hybrid DFT (HSE06) gives Ga4P3Sb in I-42m, tetragonal a theoretical band gap of 1.66 eV.
HSE12s gives WCo3 in P-6m2, hexagonal a theoretical band gap of 0.00 eV.
DFT (r2SCAN) gives Ti3Ru2Al in P4/mmm, tetragonal a theoretical band gap of 0.00 eV.
hybrid DFT (HSE06) predicts that YbIn2O4 in C2/m, monoclinic (remark: 4f levels left out) has a theoretical band gap of 1.91 eV.
hybrid DFT (HSE06) predicts that Ca2YSe3 in P-3m1, trigonal has a theoretical band gap of 0.00 eV.
rVV10 predicts that PbZnTe2 in R3m, rhombohedral ((0001)-plane biaxial strain: +2%) has a theoretical band gap of 0.59 eV.
hybrid DFT (HSE06) predicts that RbTlCu2H4 in F-43m, cubic (with the lattice vectors of RbKCu2H4) has a theoretical band gap of 2.35 eV.
AM05 predicts that tetragonal SrHfO3 (at 3 GPa) has a theoretical band gap of 4.05 eV. Measurements on SrHfO3 (cubic perovskite, Pm-3m) at ambient pressure find a band gap of 6.1 eV.
HSE12 gives MnFeZn4 in Immm, orthorhombic a theoretical band gap of 0.00 eV.
r²SCAN+D3(BJ) gives C14H12N2O4 in P-1, triclinic (at 3 GPa) a theoretical band gap of 2.22 eV.
HSE06+D3(BJ) gives N in R-3c, rhombohedral (under +3.6% shear between [1-100] and [11-20]) a theoretical band gap of 9.35 eV. When N2 (Pa-3) is measured, the optical gap is 8.5 eV (film, 6 K, VUV absorption).
DFT (PBEsol) predicts that TiAu2 in I4/mmm, tetragonal ((110)-plane biaxial strain: -1.5%) has a theoretical band gap of 0.00 eV.
HSEsol gives NaMoW2Se3 in P21/m a theoretical band gap of 0.00 eV.
r²SCAN0 predicts that Cu2ZnSiS4 in Ama2 has a theoretical band gap of 3.38 eV. Experimentally, Cu2ZnSiS4 (wurtz-stannite, Pmn21) has a band gap of 2.97 eV (300 K, indirect).
HSE06+D3(BJ) gives WTiMoS6 in P3m1 a theoretical band gap of 0.00 eV.
M06-SX predicts that MgHg2Se3 in P-3m1, trigonal has a theoretical band gap of 0.00 eV.
PBE0 gives NaCu2VS4 in P-42m, tetragonal (with the lattice vectors of NaCu2VSe4) a theoretical band gap of 2.72 eV.
HSE06+D3 predicts that C20H28S4 in P-1 has a theoretical band gap of 2.29 eV.
DFT (PBEsol) predicts that MoBr3 in Pm-3m, cubic (remark: not the ground state) has a theoretical band gap of 0.00 eV.
LC-ωPBE predicts that Cs2PtBi2 in Cmcm, orthorhombic has a theoretical band gap of 4.95 eV.
evGW0@r²SCAN gives ZnMn2SnO6 in R3, rhombohedral (in the ferromagnetic phase) a theoretical band gap of 0.88 eV.
DFT (PBEsol) gives Co3PtNi2 in P2/m, monoclinic (uniaxial strain ∥ [010]: +1.5%) a theoretical band gap of 0.00 eV.
HSE12s gives AuGeSb in F-43m (+3% uniaxial strain along [110], other dimensions held) a theoretical band gap of 0.00 eV.
HSE06+D3(BJ) predicts that C10H6Ga2F4N4 in C2/m, monoclinic has a theoretical band gap of 5.01 eV.